Calculations on CdNiO₂ [R3̄m] with MACE-MPA-0 (machine-learned potential) yield an isotropic shear modulus μ (Hill approximation) of 80.94 GPa, an E_Hill of 210.5 GPa, a C11 of 277.3 GPa, a C12 of 113.8 GPa, a C13 of 123.8 GPa and a C33 of 305.2 GPa.

With PBE, we obtain for a two-dimensional crystal of ordered W₀.₅Mo₀.₅S₂ (+1.5% uniaxial strain along the shortest lattice vector, other dimensions fixed) a mean nearest-neighbor separation of 2.414 angstrom, a vertical distance between the top and bottom atoms of 3.117 angstrom, a min. Mo–1NN distance of 2.419 angstrom and a maximum first-shell bond length around molybdenum of 2.424 angstrom.

Calculations on cubic EuO₃Ti (under uniaxial strain of -1% in the [110] direction) with PBE (remark: doubtful) yield an electronic DOS in a window of about ±0.2 eV centered on the Fermi energy of 0.772 states/eV per atom and a spin polarization around the Fermi energy of 73.67 %.

With PBE+D3, we obtain for AgBa₂Sb [Fm3̄m] (remark: doubtful) a cell volume per atom of 33.8 Å^3/atom.

With r2SCAN, we obtain for MoSi₄Ti₂Zr [C2/m] a theoretical energy gap of 0.00 eV.

Calculations on ordered In₀.₂₅Al₀.₇₅P₀.₂₅As₀.₇₅ [Pm] (-2.4% axial strain along [001] at fixed cross-section) with LDA yield an electron band mass of 0.27 m0.

With PBEsol, we obtain for ordered W₀.₅Mo₀.₅ [R3] ((101̄0)-plane biaxial strain: -1.2%) an electronic DOS in a window of about ±0.2 eV centered on the Fermi energy of 0.512 states/eV per atom, an E_strain of 6.515 meV per atom and an avg. in-plane stress (+ = tension) of -5.264 GPa.

Calculations on rock-salt AsY [Fm3̄m] with PBEsol (remark: without LO-TO splitting) yield a highest phonon wavenumber at q = 0 (without LO–TO splitting) of 187 cm⁻¹.

With rev-vdW-DF2, we obtain for ordered Sn₀.₂₅Ge₀.₇₅S₀.₂₅Se₀.₇₅ [Pm] (under uniaxial strain of +1.5% in the [001] direction) a theoretical E_g (direct) of 0.799 eV.

Calculations on a sheet of WSTe (+1% biaxial strain in its plane) with r2SCAN yield a theoretical E_g (direct) of 1.514 eV.

Calculations on ordered CdS₀.₄Se₀.₂Te₀.₄ [I4̄m2] with PBE yield a bulk modulus of 44 GPa.

With revPBE, we obtain for GaLiSe₂ [Ama2] a reciprocal of the direction-averaged inverse hole effective mass of 0.652 m0.

Calculations on AlIn₂P₃ [P3m1] (lattice parameters set to In₂GaP₃ values) with PBEsol yield a mean nearest-neighbor separation of 2.448 angstrom and an average of the 4 shortest interatomic distances from the Al site of 2.419 angstrom.

With PBE+D3(BJ), we obtain for ordered W₀.₂₅Mo₀.₇₅S₂ [P6̄m2] ((0001)-plane biaxial strain: -2%) a cell volume per atom of 16.7 Å^3/atom.

Calculations on Ni3Sn2Bi2 [Cm] (-1% biaxial strain in the (010) plane) with LDA yield a cell volume per atom of 18.2 Å^3/atom.

With TPSS, we obtain for PdAl2 [Fm-3m] (remark: without LO-TO splitting) a highest phonon wavenumber at q = 0 (without LO–TO splitting) of 279 cm⁻¹.

With PBE, we obtain for Fe₂Ge₃Rh₃ [Pbam] a cell volume per atom of 13.7 Å^3/atom.

With r2SCAN, we obtain for C₃Ge₃Sn₂ [P3m1] (under 4 GPa) an electronic DOS in a window of about ±0.2 eV centered on the Fermi energy of 0.284 states/eV per atom.

With PBE, we obtain for ordered GaP₀.₅As₀.₅ [P4̄m2] a cell volume per atom of 22.6 Å^3/atom.

Calculations on ordered Ge₀.₂₅Si₀.₇₅ [Fmm2] (-1.5% axial strain along [001] at fixed cross-section) with SevenNet-l3i5 (machine-learned potential) (remark: without LO-TO splitting) yield a highest phonon wavenumber at q = 0 (without LO–TO splitting) of 437 cm⁻¹. Measurements on Ge0.25Si0.75 (diamond-type random alloy, Fd-3m) find a highest zone-centre phonon of 502 cm⁻¹ (film, 300 K, Raman scattering).

With PBE, we obtain for ordered Sn₀.₅Ge₂Si₀.₅N₄ [C2/m] (+2.4% biaxial strain in (010), no Poisson relaxation) a mean nearest-neighbor separation of 1.977 angstrom, a min. Sn–1NN distance of 2.136 angstrom and a maximum first-shell bond length around tin of 2.149 angstrom.

Calculations on Al₆VZr [P4/mmm] with MACE-MPA-0 (machine-learned potential) yield an E_form of -0.30 eV/atom.

With PBEsol, we obtain for Ba2HfNbO6 [P4/mmm] a cell volume per atom of 14.0 Å^3/atom.

With r2SCAN, we obtain for Ag₂O₃Si [P2₁/m] (lattice parameters set to Ag₂CO₃ values) (remark: without LO-TO splitting) a highest phonon wavenumber at q = 0 (without LO–TO splitting) of 1165 cm⁻¹.

With PBE0@PBE, we obtain for a two-dimensional crystal of Bi₂S₃ (under an in-plane biaxial strain of +2%) a theoretical E_g (direct) of 2.654 eV.

With SevenNet-0 (machine-learned potential), we obtain for MgO₂Pd [Pmna] an E_form of -1.49 eV/atom.

Calculations on wurtzite AlN [P63mc] (-0.8% biaxial strain in the (10-10) plane) with HSEsol yield a theoretical energy gap of 5.87 eV. Experimentally, unstrained AlN (adamantine, P63mc) has a band gap of 6.2 eV (300 K).

Calculations on ordered Sn₀.₅Si₀.₅O₂ [Cmmm] (under 6 GPa) with r2SCAN yield a theoretical E_g (direct) of 3.278 eV.

With rSCAN, we obtain for Ti2Mo2CN [Cmmm] an electronic DOS in a window of about ±0.2 eV centered on the Fermi energy of 0.680 states/eV per atom.

Calculations on CuAu-type BiNa with PBE yield an electronic DOS in a window of about ±0.2 eV centered on the Fermi energy of 0.350 states/eV per atom and a mean Fermi velocity ⟨v_F⟩ of 11.25 10⁵ m/s.

With PBE, we obtain for NbO₄Y [I4̄m2] (under uniaxial strain of +2% in the [110] direction) (remark: doubtful) an electron band mass of 0.48 m0.

With PBE, we obtain for wurtzite SZn [P6₃mc] (starting from the wurtzite structure) a lowest ω_opt(Γ) (< 0 if imaginary) of 70.25 cm⁻¹, an average ε_∞ of 5.869, an orientationally averaged refractive index in the long-wavelength limit of 2.423 and a Δn (n_e − n_o) of 0.025. In experiments on SZn (cubic, F-43m), the electronic permittivity is 5.13. In experiments on SZn (phase not stated), the refractive index is 2.35 (at 589 nm, 293 K). In experiments on SZn (wurtzite, P63mc), the size of the birefringence is 0.004 (single crystal, at 1400 nm).